rev-vdW-DF2 gives Cs3AuBr2 (space group I4/mmm) a formation energy of -1.44 eV/atom.
Measurements on unstrained Ta2Ni (I4/mcm) find a volume of 15.69 Å³/atom (diffraction). r²SCAN+SOC predicts that CuAl2-type Ta2Ni (space group I4/mcm) (-2% biaxial strain in the (100) plane) has a volume of 15.1 Å³/atom.
hybrid DFT (HSE06) gives Al1 In4 N2 Sb3 (space group R3m, rhombohedral) a formation energy of 0.17 eV/atom.
hybrid DFT (HSE06) gives Au2 Fe1 La3 Ni1 (space group Cm, monoclinic) (remark: not the ground state; doubtful: the cells may be in different spin or electronic states, so their differences needn't come from the stated change) an energy of mixing from La3Ni2Au2 and La3Fe2Au2 in the C2/m structure of -210.2 meV/atom.
DFT (r2SCAN) predicts that Pb1 Te1 (space group P63/mmc, hexagonal) (+1.6% uniaxial strain along [11-20], other dimensions held) has an energy relative to the unstrained cell of 1.566 meV/atom and a uniaxial stress, positive in tension of 0.878 GPa.
DFT-PBEsol predicts that Ca2GeO4 (space group Fddd) has a hole mass (harmonic mean over directions) of 1.559 m_e, a shear modulus (Hill average) of 43.06 GPa, a Young's modulus (Hill average) of 112.7 GPa, a Poisson's ratio (Hill average) of 0.309 and a longitudinal speed of sound in a polycrystal of 6.465 km/s.
DFT-PBEsol gives Ca1 In4 Mg1 O8 (space group Pm, monoclinic) a volume of 13.8 Å³/atom.
SCAN predicts that Nb1 Rh2 (space group Fd-3m, cubic) has a density of states within about 0.2 eV of the Fermi level of 1.368 states/eV per atom.